LAK run on In2GaAlSb4 [Pm] finished: cell volume per atom = 34 A^3/atom
DFT-PBEsol run on SnHfO3 [R-3c] finished: calculated Eg = 2.0 eV
DFT-r2SCAN run on L12 TiPd3 [Pm-3m], -1.5% uniaxial strain along [111] finished: lowest zone-center optical phonon frequency (negative if imaginary) = 136.0 cm-1
DFT-PBEsol run on TaZr2 [P6/mmm] finished: C13 = 67.55 GPa, C33 = 280.2 GPa, C44 = 24.28 GPa, VRH Poisson's ratio = 0.370, longitudinal sound velocity vl (polycrystalline) = 4.256 km s⁻¹, transverse wave speed cT in a polycrystalline solid = 1.933 km s⁻¹
AM05 run on Na2GeClBr3 [Immm] finished: me* = 0.16 m_0
r²SCAN+SOC run on YCuZn [Cmcm] finished: cell volume per atom = 18 A^3/atom
DFT-HSE06 run on Ca5AsP7 [Cm] finished: calculated minimum direct band gap = 1.865 eV
rigid-ion Morse (force field) run on ZnAl2O4 spinel [Fd-3m], under uniaxial strain of -2.25% in the [110] direction finished: cell volume per atom = 9 A^3/atom; vs expt.: unstrained ZnAl2O4 (Fd-3m): volume = 9.46 Å³/atom (diffraction)